Simulation summary

platinum cobalt germanide Pt$_{4}$Co$_{4}$Ge [I4/mmm, #139] by DFT-r2SCAN → net spin moment 0.92 Bohr magnetons per atom
lead gold fluoride PbAuF$_{5}$ [P$\bar{1}$, #2] by DFT-HSE06 (remark: doubtful) → CBM effective mass 0.84 mₑ
Cd4ZnHgS6 [P1] by SevenNet-0+D3(BJ) (machine-learned potential) → compression modulus 60 GPa
TaCu3 [Fm-3m] by EAM (force field) → volume per atom 13.2 Å3/atom
intermetallic Ni$_{3}$PdPt$_{4}$Sn$_{4}$ [Cm, #8] by SevenNet-l3i5 (machine-learned potential) → volume per atom 16.8 Å3/atom
Nb$_{2}$GaC MAX phase [P6$_{3}$/mmc, #194], +2.4% uniaxial strain along [11-20] by WC → calculated band gap E$_{g}$ 0.00 eV
As1 Cu3 Se4 [P$\bar{4}$3m, #215] by BEEF-vdW → formation enthalpy -0.14 eV/atom [lab value: As1 Cu3 Se4 (I-42m): formation enthalpy = -0.1895 eV/atom (powder, 298 K, EMF)]
palladium iridium silicide PdIrSi$_{2}$ [P4mm, #99] by MACE-MPA-0 (machine-learned potential) → volume per atom 14.0 Å3/atom